At the PET-OMat-S+D3(BJ) (machine-learned potential) level, HfZr3S3Se5 (Cm) shows a volume of 23.5 Å3/atom.

According to PET-OMAD-S (machine-learned potential), PbGe13Si2 (P3m1, trigonal) has a volume of 23.3 Å3/atom.

According to DFT-PBEsol, Rb2Au6SnGe (R3m, rhombohedral) has a volume of 25.6 Å3/atom.

According to PET-OMAD-S+D3(BJ) (machine-learned potential), δ-GaSe (under uniaxial strain of -1.2% in the [1-100] direction) has a volume of 22.7 Å3/atom. Experimentally, unstrained GaSe (P63mc) has a volume of 24.41 Å³/atom (diffraction).

At the DFT (r2SCAN) level, NiAs-type PtSn (biaxially strained by +2.25% in the (11-20) plane) shows a volume of 20.7 Å3/atom. As measured, unstrained PtSn (P63/mmc) has a volume of 19.91 Å³/atom (diffraction).

According to OFR2, rock salt ScN (Fm-3m, cubic) (biaxially strained by -0.75% in the (110) plane) has a volume of 11.2 Å3/atom. Experimentally, unstrained ScN (Fm-3m) has a volume of 11.39 Å³/atom (diffraction).

According to EAM (force field), FeCo8 (I4/mmm, tetragonal) has a volume of 11.2 Å3/atom.

According to DFT (r2SCAN), CdHg4Se5 (I-4, tetragonal) (biaxially strained by -1.5% in the (001) plane) has a volume of 29.3 Å3/atom.

According to hybrid DFT (HSE06), Pd3Ni3GeSi5 (P4mm, tetragonal) (under uniaxial strain of -3.6% in the [110] direction) has a volume of 12.7 Å3/atom.

According to DFT-PBEsol, BeMg3Te4 (P-4m2, tetragonal) has a volume of 30.3 Å3/atom.

According to DFT-PBEsol, YAl3B2N6 (P3m1, trigonal) (at p = 10 GPa) has a volume of 9.5 Å3/atom.

According to DFT (r2SCAN), Al2NbVO8 (Pmma, orthorhombic) (biaxially strained by +1.2% in the (001) plane) has a volume of 11.6 Å3/atom.